{"compound": "Sc2InN3", "space_group": "P-3m1", "method": "HSE06", "calculated smallest direct gap [eV]": 3.362}
{"compound": "ZrGaP2F", "space_group": "Amm2", "method": "PBEsol", "lattice constant a [Å]": 7.448, "lattice constant b [Å]": 3.833, "lattice constant c [Å]": 6.638, "density [g/cm³]": 4.239, "mean distance to the nearest neighbour [Å]": 2.336, "mean distance from Zr to its 6 nearest neighbours [Å]": 2.623}
{"compound": "In2YN3(001) surface", "space_group": "Immm", "system": "thickness t = 10.0 Å", "method": "PBE", "mean distance to the nearest neighbour [Å]": 2.276, "distance between the film's outermost nuclei [Å]": 8.251, "shortest distance between two atoms [Å]": 2.249}
{"compound": "cubic perovskite potassium magnesium hydride", "method": "r²SCAN", "lattice constant a [Å]": 3.985, "observed": "a = 4.025 Å (diffraction)"}
{"compound": "B2 CoAl", "space_group": "Pm-3m", "system": "(110) surface, 6.0 Å film", "method": "PBEsol", "density of states within about 0.2 eV of the Fermi level [states/eV per atom]": 0.861}
{"compound": "Na2SeO", "space_group": "P4/mmm", "system": "(110) surface, 8.2 Å film", "method": "PBE", "density of states within about 0.2 eV of the Fermi level [states/eV per atom]": 0.865}
{"compound": "zirconium(III) chloride", "space_group": "P6_3/mcm", "system": "titanium-on-zirconium substitution, 25% Ti doping", "method": "PBE+D3(BJ)", "remark": "doubtful", "density of states within about 0.4 eV of the Fermi level [states/eV per atom]": 0.293, "spin polarisation near the Fermi level [%]": 47.81, "net spin moment of the cell [μB]": 0.667, "largest spin moment on one atom [μB]": 0.601}
{"compound": "diniobium pentoxide", "space_group": "Cmcm", "method": "r²SCAN", "remark": "doubtful: it includes the strain energy of another functional's geometry", "energy of formation [eV/atom]": -2.89, "observed": "Nb2O5 (phase not stated): formation enthalpy -1905 kJ/mol (298 K)"}
{"compound": "Zn2PBr", "space_group": "R3m", "system": "2D form, 1L", "method": "r²SCAN", "calculated band gap [eV]": 0.76}
{"compound": "NaLaTi2O6", "space_group": "P4/mmm", "method": "PBEsol", "volume [Å³/atom]": 11.5}
{"compound": "GaIn2As2Sb(100) surface", "space_group": "Imm2", "system": "thickness t = 4.3 Å", "method": "HSE03", "electron affinity [eV]": 3.42}
{"compound": "aluminium nitride", "space_group": "F-43m", "method": "revPBE", "calculated band gap [eV]": 3.35, "observed": "band gap 5.4 eV (zincblende, 298 K)"}
{"compound": "chalcopyrite AgGaS2", "space_group": "I-42d", "system": "(110) surface, 8.0 Å film", "method": "rev-vdW-DF2", "ionization energy [eV]": 6.15}
{"compound": "TaHfC2(110) surface", "space_group": "P4/mmm", "system": "thickness t = 6.8 Å", "method": "LDA", "work function [eV]": 3.66}
{"compound": "Y2ScAl2In3N8", "space_group": "Cmm2", "method": "PBE", "remark": "doubtful: the cell and its end members may not have kept one structure", "energy of mixing from Y2Sc3In3N8 and Y2Al3In3N8 in the Cmm2 structure [meV/atom]": 146.0}
{"compound": "BiAlSc2O6", "space_group": "R3", "method": "SCAN", "mean electron mass [m_e]": 0.76}
{"compound": "grattarolaite (Fe3PO7)", "system": "neutral missing oxygen atom (2-fold site), 33-atom simulation cell, with respect to the elemental phases", "method": "PBEsol", "remark": "not the ground state; doubtful", "defect formation energy [eV]": 4.02}
{"compound": "L11 PtCo(11-20) surface", "space_group": "R-3m", "system": "thickness t = 8.0 Å", "method": "SevenNet-0 (machine-learned potential)", "surface energy [J/m2]": 2.02}
{"compound": "W2NbSi6", "space_group": "C2/m", "method": "PET-OMAD-S (machine-learned potential)", "remark": "without LO-TO splitting", "top optical phonon [cm-1]": 391}
{"compound": "SnGeSi4", "space_group": "Cm", "method": "WC", "calculated smallest direct gap [eV]": 0.614}
{"compound": "In2Sc3YN6", "space_group": "C2/m", "method": "PBEsol", "lowest optical phonon at the zone centre (negative if imaginary) [cm⁻¹]": 130.7}
{"compound": "ordered Mg0.8Cd0.2O", "space_group": "Immm", "method": "PBEsol", "lattice constant a [Å]": 3.043, "lattice constant b [Å]": 4.360, "lattice constant c [Å]": 15.40, "density [g/cm³]": 4.707, "mean distance to the nearest neighbour [Å]": 2.104, "shortest distance between two atoms [Å]": 2.062}
{"compound": "Pt3LaSi", "space_group": "Pm", "method": "r²SCAN", "lattice constant a [Å]": 4.135, "lattice constant b [Å]": 4.135, "lattice constant c [Å]": 5.476}
{"compound": "ordered W0.75Mo0.25N", "space_group": "P-6m2", "system": "carbon-on-nitrogen substitution (next to 6 W), sublattice concentration 1/12", "method": "r²SCAN", "substitution energy [eV]": -0.47}
{"compound": "LiGaS2", "space_group": "Pna21", "method": "BLYP", "calculated band gap [eV]": 3.00, "observed": "band gap 4.15 eV (orthorhombic Pna21, single crystal, optical absorption)"}
{"compound": "ordered Sc0.5Al0.25Ga0.25N", "space_group": "Cm", "method": "r²SCAN", "hole mass (harmonic mean over directions) [m_e]": 0.446}
{"compound": "ZrMoSe4", "space_group": "P-6m2", "system": "neutral O interstitial, 24-atom cell", "method": "rVV10", "density of states within about 0.4 eV of the Fermi level [states/eV per atom]": 0.170}
{"compound": "B2 TlMg", "system": "neutral thallium interstitial, thallium-rich, 32 atoms/cell", "method": "PET-MAD-S 1.6 (machine-learned potential)", "defect formation energy [eV]": 1.76}
{"compound": "silicon(IV) oxide(110) surface", "space_group": "C222_1", "system": "thickness t = 13.2 Å", "method": "HSE06@PBE", "ionization energy [eV]": 7.66, "observed": "SiO2 (amorphous): ionisation energy 9.4 eV"}
{"compound": "ordered Mn3Si0.75Ge0.25", "space_group": "Pm-3m", "method": "PBEsol", "remark": "doubtful", "net moment [μB/atom]": 0.26}
{"compound": "ordered InSe0.5S0.5", "space_group": "P-3m1", "method": "LDA", "bulk modulus [GPa]": 33}
{"compound": "Si2GeN4", "space_group": "P2_1/m", "system": "neutral oxygen interstitial, 28-atom simulation cell, with respect to the elemental phases", "method": "MACE-MPA-0 (machine-learned potential)", "defect formation energy [eV]": 1.82}